Computed values

elemental potassium (K) (space group Im$\bar{3}$m, cubic), (001) biaxial strain, ε = -2% / r²SCAN+rVV10 / mean atomic volume: 73.8 Å³ per atom; vs experimental value: unstrained K (Im-3m): volume = 75.62 Å³/atom (diffraction)
Rb$_{2}$SrSnS$_{4}$ (rubidium strontium tin sulfide) (space group I$\bar{4}$2m, tetragonal) / GGA-PBEsol / mean atomic volume: 28.3 Å³ per atom